formula, space group, experimental value, method, result
c-hafnium(IV) oxide, -, "HfO2 (phase not stated): smallest direct gap = 5.9 eV, band gap = 5.68 eV (approximate value)", HSE06, calculated least direct gap 5.41 eV; calculated band gap with spin-orbit coupling 5.42 eV
Cd₃F₇Sb₃Sr₅, P4/nmm, -, HSE06, calculated least direct gap 1.67 eV; calculated band gap with spin-orbit coupling 1.45 eV
AsBeK, Pnma, -, HSE06, calculated least direct gap 2.29 eV; calculated band gap with spin-orbit coupling 2.28 eV
AlMgNaS₄Zn, I4̄, -, PBE0, calculated least direct gap 4.77 eV; density 2.53 g/cm³; energy above competing phases 36 meV/atom
Zn2MnO3, Pmc21, -, HSE06, calculated least direct gap 2.08 eV
Cd₂GeN₂O, Cc, -, HSE06, calculated least direct gap 1.60 eV; calculated band gap with spin-orbit coupling 1.44 eV
CuNa₃O₁₂Ta₄, P4̄m2, -, HSE06, calculated least direct gap 1.64 eV; calculated band gap with spin-orbit coupling 1.51 eV
SrHfO3, Pnma, "SrHfO3 (Pnma): band gap = 6.1 eV (film, spectroscopic ellipsometry)", HSE06, calculated least direct gap 5.85 eV; calculated band gap with spin-orbit coupling 5.75 eV
BeP₂Zn₂, P4₂/nmc, -, r2SCAN, calculated least direct gap 1.08 eV
Cl₂InTl, P4/mmm, -, HSE06, calculated least direct gap 2.11 eV; calculated band gap with spin-orbit coupling 1.90 eV
chalcopyrite As₂BeGe, -, -, HSE06, calculated least direct gap 1.71 eV
4H-zinc monosulfide, -, band gap = 3.85 eV (4H), HSE06, calculated least direct gap 3.41 eV